We ran DFT-HSE06 on rhombohedral lead diiodide [No. 160] and found that its computed smallest direct gap is 3.19 eV. Experimentally, PbI2 (P-3m1) has a band gap of 2.6 eV (300 K).
We ran DFT-HSE06 on YCl3 [C2/m] and found that its computed smallest direct gap is 6.13 eV.
When CaZrN2 [R-3m] is calculated with DFT-HSE06, the computed smallest direct gap is 2.14 eV.
When cubic zirconium oxysulfide is calculated with DFT-HSE06, the computed smallest direct gap is 4.24 eV.
We ran DFT-HSE06 on trigonal NiInSbO6 [No. 149] and found that its computed smallest direct gap is 3.06 eV.
When OsGe2 [C2/m] is calculated with DFT-HSE06, the computed smallest direct gap is 0.79 eV.
We ran DFT-r2SCAN on cubic strontium germanate [No. 221] and found that its computed smallest direct gap is 1.71 eV. When it is measured, the smallest direct gap is 3.5 eV (cubic perovskite).
When trigonal Zn2OF2 [No. 164] is calculated with DFT-HSE06, the computed smallest direct gap is 4.13 eV.
We ran DFT-HSE06 on PbFCl-type calcium hydride chloride [No. 129] and found that its computed smallest direct gap is 4.94 eV.
We ran HSE06+D3 on orthorhombic ZnIn2Te2O10 [No. 60] and found that its computed smallest direct gap is 2.80 eV, its density is 6.89 g/cc and its decomposition energy ΔE_d (compound minus competing phases) is 27 meV per atom.
When tetragonal strontium amide [No. 141] is calculated with DFT-HSE06, the computed smallest direct gap is 3.89 eV.
We ran DFT-r2SCAN on monoclinic Ra5Nb2O10 [No. 5] and found that its computed smallest direct gap is 3.02 eV.
When cubic perovskite cesium strontium bromide is calculated with DFT-HSE06, the computed smallest direct gap is 5.66 eV.
When monoclinic InTiSeBr5 [No. 3] is calculated with r²SCAN+rVV10, the computed smallest direct gap is 1.06 eV.
When tetragonal La3MgO5Cl [No. 129] is calculated with DFT-r2SCAN, the computed smallest direct gap is 3.38 eV.
When monoclinic TlCu5Se3 [No. 11] is calculated with DFT-PBEsol, the computed smallest direct gap is 0.33 eV.
We ran DFT-HSE06 on triclinic TlBiF8 [No. 1] and found that its computed smallest direct gap is 3.29 eV.
We ran DFT-HSE06 on orthorhombic caesium telluride [No. 62] and found that its computed smallest direct gap is 2.65 eV. When it is measured, the band gap is 3.3 eV.
We ran r²SCAN+rVV10 on orthorhombic Rb2P2S6 [No. 71] and found that its computed smallest direct gap is 2.00 eV.
When tetragonal AgLuS2 [No. 109] is calculated with DFT-HSE06, the computed smallest direct gap is 3.21 eV.
We ran DFT-HSE06 on LiIrSe2 [P-3m1] and found that its computed smallest direct gap is 1.81 eV.
We ran DFT-HSE06 on tetragonal Zn4SiTe6 [No. 111] and found that its computed smallest direct gap is 1.59 eV.
We ran DFT-r2SCAN on orthorhombic lithium sulphate [No. 70] and found that its computed smallest direct gap is 7.02 eV.
We ran DFT-HSE06 on cubic YRhTe [No. 216] and found that its computed smallest direct gap is 0.96 eV.
When monoclinic Ag2CdGa4Se8 [No. 3] is calculated with r²SCAN+rVV10, the computed smallest direct gap is 1.23 eV.
We ran DFT-HSE06 on Pb5Mg2O12 [C2/m] and found that its computed smallest direct gap is 1.91 eV.
When AuSbTe [C2/c] is calculated with DFT-HSE06, the computed smallest direct gap is 0.70 eV.
When monoclinic HgBe2F6 [No. 15] is calculated with DFT-HSE06, the computed smallest direct gap is 5.33 eV.
When LuSbO4 [Cmmm] is calculated with DFT-HSE06, the computed smallest direct gap is 3.20 eV.
We ran DFT-HSE06 on orthorhombic Cs2CuI3 [No. 63] and found that its computed smallest direct gap is 3.79 eV.
We ran DFT-HSE06 on reidite-type hafnium orthosilicate and found that its computed smallest direct gap is 6.91 eV.
When monoclinic NbMoO5Br [No. 4] is calculated with r²SCAN+rVV10, the computed smallest direct gap is 2.03 eV.